Compound; Symmetry; System; expt.; Method; Remark; Calculated band gap [eV]
Tl2AuTaTe4; I-42m; -; -; r2SCAN+rVV10; -; 0.56
Ta5Ni2Ge3; P4/mbm, #127; -; -; r2SCAN; -; 0.00
Mn4FeCo7Si4; Pmm2; -; -; r2SCAN; -; 0.00
HfO2; P-3m1, #164; -; HfO2 (phase not stated): band gap = 5.8 eV (approximate value); HSE06; -; 6.12
CdS2O7; P212121, #19; start: r²SCAN; -; GW (G0W0 from r2SCAN); -; 7.86
Li3CuSe2; Ibam, #72; -; -; HSE06; -; 3.12
Li7SbSi2O10; C2/m, #12; -; -; HSE06; -; 5.79
Sr5Ta4O15; P-3c1; -; Sr5Ta4O15 (P-3m1): band gap = 4.51 eV (powder, optical absorption); r2SCANh; -; 4.80
MgBe5P4; P-4m2, #115; -; -; r2SCAN; -; 0.73
RuSiS; Pmn21, #31; -; -; HSE06; -; 1.29
CsICl2; Pa-3; -; -; HSE06; -; 3.68
CaAu2F12; P-4m2; -; -; DD-r2SCANH with spin-orbit coupling; -; 6.37
LiLa2Sb4; P-4m2; -; -; r2SCAN; -; 0.00
Cr3TeI3Br4; P3m1, #156; -; -; HSE06; -; 1.77
K2HfF6; P-3m1; -; -; HSE06; -; 9.33
Pr6Fe13Ge; I4/mcm, #140; -; -; r2SCAN; 4f levels left out; 0.00
AgRhF4; P-421m, #113; -; -; HSE06; -; 2.92
Na3AgCu2O6; C2/m, #12; -; -; HSE06; -; 2.40
TlGdMg2O5; Cmcm, #63; -; -; HSE06; -; 3.10
Lu3AlO6; P21/c; -; -; HSE06; -; 6.59
rorisite (CaClF); -; -; -; HSE06; -; 7.29
CdSb2O6; P63/mcm, #193; -; CdSb2O6 (P-31m): optical gap = 3.48 eV (at an unstated temperature, from a diffuse-reflectance Tauc plot, on a powder); PBEsol; -; 1.44
AcMoBO6; P21, #4; -; -; HSE06; -; 5.33
Cs2MnBr2Cl4; I4/mmm, #139; -; -; r2SCAN+U+rVV10; -; 0.88
RbSbO3; Cmmm; -; -; HSE06; -; 1.64
NaInSn2; P212121; -; -; HSE06; -; 0.50
TlAuS2; C2/m, #12; -; -; HSE06; -; 0.10
CaAgI3; C2/m, #12; -; -; HSE06; -; 3.87
MgThF6; Fm-3m, #225; -; -; HSE06; -; 9.15
Ag3VO4; C2/c, #15; -; -; HSE06; -; 2.05
Cu4NiO5; Pmmn, #59; -; -; r2SCAN; -; 0.76
chalcopyrite ZnSnP2; -; -; band gap = 1.45 eV (chalcopyrite); HSE06; -; 1.74